PBE predicts that WMoSi<sub>4</sub> [#141] has a theoretical E<sub>g</sub> of 0.0 eV.
PBEsol+D3 gives NaGaSe<sub>2</sub> [#122] (remark: doubtful: it includes the strain energy of another functional's geometry) a formation energy of -0.9 eV/atom.
SCAN gives PtGe [#164] (remark: doubtful: it relaxed to a cell whose proportions differ from the given one's by over 8%) a V/N of 21 Å3/atom. Experimentally, PtGe (Pnma) has a volume of 16.14 Å³/atom (diffraction).
LDA gives TiTaWMo [#35] (biaxial ε<sub>∥</sub> = -0.8%, (010) plane) a maximum distance from Ta to its first-shell neighbors of 2.769 Å and an out-of-plane strain ε<sub>⊥</sub> for the (010) orientation of 0.907 %.
PBE predicts that TiZnGa<sub>2</sub> [#123] (uniaxial strain ∥ [001]: +1.5%) has a cell length a of 3.959 Å, a c of 3.945 Å, a density of 6.787 g cm⁻³, a ⟨d<sub>NN</sub>⟩ of 2.794 Å, a shortest Ti–neighbor distance in the first coordination shell of 2.794 Å and a maximum distance from Ti to its first-shell neighbors of 2.799 Å.
WC predicts that rock-salt CaTe [#225] has a V/N of 31 Å3/atom. Experiment gives it a volume of 31.93 Å³/atom (diffraction).
PBE predicts that Ge<sub>5</sub>SiN<sub>8</sub> [#82] has a theoretical E<sub>g</sub> of 2.0 eV.
vdW-DF-cx predicts that a sheet of VWSe<sub>4</sub> (under an in-plane biaxial strain of +4%) has a net magnetization of 0.0 μ_B/atom.